Calculated properties

We ran MACE-MPA-0 (machine-learned potential) on ZnGaAlS2O2 (space group C2) (+1% biaxial strain in the (001) plane) (remark: without LO-TO splitting) and found that its highest phonon wavenumber at q = 0 (without LO–TO splitting) is 661 cm⁻¹.
When Zn$_{4}$Al (space group Cmmm, no. 65) is calculated with PBEsol (remark: without LO-TO splitting), the highest phonon wavenumber at q = 0 (without LO–TO splitting) is 302 cm⁻¹.
When Cs$_{2}$LiAlCl$_{6}$ (space group Fm-3m, no. 225) (at p = 1.5 GPa) is calculated with r2SCAN+D4 (remark: without LO-TO splitting), the highest phonon wavenumber at q = 0 (without LO–TO splitting) is 344 cm⁻¹.
When Ni$_{7}$Al (space group I4/mmm, no. 139) (ε$_{biax}$ = +0.75% in the (100) plane) is calculated with PET-OMat-S (machine-learned potential) (remark: without LO-TO splitting), the highest phonon wavenumber at q = 0 (without LO–TO splitting) is 331 cm⁻¹.
When Cd4Zn3S6Se (space group R3m) (+1% biaxial strain in the (0001) plane) is calculated with PBEsol (remark: without LO-TO splitting), the highest phonon wavenumber at q = 0 (without LO–TO splitting) is 327 cm⁻¹.
When HgGeS (space group P3m1, no. 156) ((0001) in-plane biaxial strain of +2.4%, no out-of-plane cell relaxation) is calculated with r2SCAN+rVV10 (remark: without LO-TO splitting), the highest phonon wavenumber at q = 0 (without LO–TO splitting) is 363 cm⁻¹.
When PtCuPS$_{2}$ (space group Cmc2$_{1}$, no. 36) is calculated with PET-OMAD-S (machine-learned potential) (remark: without LO-TO splitting), the highest phonon wavenumber at q = 0 (without LO–TO splitting) is 469 cm⁻¹.
We ran PBEsol on AlAsO$_{4}$ (space group Cmmm, no. 65) (remark: without LO-TO splitting) and found that its highest phonon wavenumber at q = 0 (without LO–TO splitting) is 826 cm⁻¹.
We ran r2SCAN on La2CoGe (space group R3m) (remark: without LO-TO splitting) and found that its highest phonon wavenumber at q = 0 (without LO–TO splitting) is 222 cm⁻¹.
We ran PET-OMat-S+D3(BJ) (machine-learned potential) on W$_{2}$S$_{3}$Te (space group P3m1, no. 156) (+2% [11-20] uniaxial strain) (remark: without LO-TO splitting) and found that its highest phonon wavenumber at q = 0 (without LO–TO splitting) is 420 cm⁻¹.
When Cu2HgSnTe4 (space group I-42m) (+2.25% biaxial strain in the (001) plane, other dimensions held) is calculated with r2SCAN (remark: without LO-TO splitting), the highest phonon wavenumber at q = 0 (without LO–TO splitting) is 175 cm⁻¹.
We ran LDA on CO$_{2}$-I (at p = 6 GPa) (remark: without LO-TO splitting) and found that its highest phonon wavenumber at q = 0 (without LO–TO splitting) is 2490 cm⁻¹. Measurements on CO2 (alpha-CO2 (cubic), Pa-3) find a highest zone-centre phonon of 2344 cm⁻¹ (film, 65 K, infrared transmission spectroscopy).
We ran r2SCAN on magnesite (MgCO$_{3}$) (space group R-3c, no. 167) (remark: without LO-TO splitting) and found that its highest phonon wavenumber at q = 0 (without LO–TO splitting) is 1460 cm⁻¹. Measurements on it find a highest zone-centre phonon of 1446 cm⁻¹ (single crystal, Raman).
When AuNiO2 (space group P63/mmc) (on the lattice of AuRhO2) is calculated with MACE-MPA-0 (machine-learned potential) (remark: without LO-TO splitting), the highest phonon wavenumber at q = 0 (without LO–TO splitting) is 473 cm⁻¹.
We ran PBEsol on Mn$_{2}$FeIn (space group P4/mmm, no. 123) (remark: without LO-TO splitting) and found that its highest phonon wavenumber at q = 0 (without LO–TO splitting) is 297 cm⁻¹.
When CaZrIr$_{2}$ (space group P4/mmm, no. 123) (ε$_{biax}$ = -1.5% in the (001) plane) is calculated with r2SCAN (remark: without LO-TO splitting), the highest phonon wavenumber at q = 0 (without LO–TO splitting) is 257 cm⁻¹.
When Ti$_{4}$C (space group I4$_{1}$/amd, no. 141) is calculated with PET-OMAD-S (machine-learned potential) (remark: without LO-TO splitting), the highest phonon wavenumber at q = 0 (without LO–TO splitting) is 575 cm⁻¹.
When Al$_{3}$NPAs (space group Imm2, no. 44) (at p = 5 GPa) is calculated with PBEsol (remark: without LO-TO splitting), the highest phonon wavenumber at q = 0 (without LO–TO splitting) is 544 cm⁻¹.
We ran MACE-MPA-0 (machine-learned potential) on CaMgSeS (space group Amm2, no. 38) (-3.6% [010] uniaxial strain) (remark: without LO-TO splitting) and found that its highest phonon wavenumber at q = 0 (without LO–TO splitting) is 325 cm⁻¹.
We ran HSE06 on PtAu$_{2}$Zn$_{3}$ (space group P4/mmm, no. 123) (remark: without LO-TO splitting) and found that its highest phonon wavenumber at q = 0 (without LO–TO splitting) is 188 cm⁻¹.
We ran PBEsol on Na$_{2}$ZnSiS$_{2}$Se$_{2}$ (space group Fmm2, no. 42) (ε$_{biax}$ = +1.2% in the (010) plane) (remark: without LO-TO splitting) and found that its highest phonon wavenumber at q = 0 (without LO–TO splitting) is 476 cm⁻¹.
We ran PET-MAD-S 1.6 (machine-learned potential) on In$_{2}$Al$_{3}$As$_{5}$ (space group I-4m2, no. 119) (remark: without LO-TO splitting) and found that its highest phonon wavenumber at q = 0 (without LO–TO splitting) is 381 cm⁻¹.
When VPt3 (space group Pm-3m) (+2% uniaxial strain along [111]) is calculated with r2SCAN (remark: without LO-TO splitting), the highest phonon wavenumber at q = 0 (without LO–TO splitting) is 187 cm⁻¹.
When Sn$_{3}$PbSi (space group R3m, no. 160) is calculated with PBEsol (remark: without LO-TO splitting), the highest phonon wavenumber at q = 0 (without LO–TO splitting) is 311 cm⁻¹.
We ran r2SCAN on Sc$_{2}$GaN$_{3}$ (space group C2/m, no. 12) (remark: without LO-TO splitting) and found that its highest phonon wavenumber at q = 0 (without LO–TO splitting) is 706 cm⁻¹.
We ran HISS on Ni$_{2}$B (space group I4/mcm, no. 140) (-1.2% [001] uniaxial strain) (remark: without LO-TO splitting) and found that its highest phonon wavenumber at q = 0 (without LO–TO splitting) is 467 cm⁻¹.
We ran BEEF-vdW on GaGeTe (space group C2/m, no. 12) (+2.25% [100] uniaxial strain) (remark: doubtful: differences from other cells or methods may come from unequal k-meshes, smearings or other settings; without LO-TO splitting) and found that its highest phonon wavenumber at q = 0 (without LO–TO splitting) is 272 cm⁻¹. In experiments on unstrained GaGeTe (alpha, trigonal layered, R-3m), the highest zone-centre phonon is 296 cm⁻¹ (300 K, Raman scattering).
When L12 Ni$_{3}$Co (ε$_{biax}$ = +0.8% in the (001) plane) is calculated with HSE06 (remark: doubtful: the cells may be in different spin or electronic states, so their differences needn't come from the stated change; without LO-TO splitting), the highest phonon wavenumber at q = 0 (without LO–TO splitting) is 300 cm⁻¹.
We ran PET-MAD-S 1.6 (machine-learned potential) on Ti$_{2}$Rh (space group I4/mmm, no. 139) (remark: without LO-TO splitting) and found that its highest phonon wavenumber at q = 0 (without LO–TO splitting) is 333 cm⁻¹.
When MgHgTe$_{2}$ (space group Pmn2$_{1}$, no. 31) is calculated with HISS (remark: without LO-TO splitting), the highest phonon wavenumber at q = 0 (without LO–TO splitting) is 238 cm⁻¹.
When FePt$_{4}$ (space group I4/m, no. 87) is calculated with MACE-MPA-0 (machine-learned potential) (remark: without LO-TO splitting), the highest phonon wavenumber at q = 0 (without LO–TO splitting) is 171 cm⁻¹.
When Li$_{3}$Sc$_{3}$Ag$_{3}$Al$_{2}$Ga (space group Imm2, no. 44) (ε$_{biax}$ = -0.5% in the (001) plane) is calculated with r2SCAN (remark: without LO-TO splitting), the highest phonon wavenumber at q = 0 (without LO–TO splitting) is 400 cm⁻¹.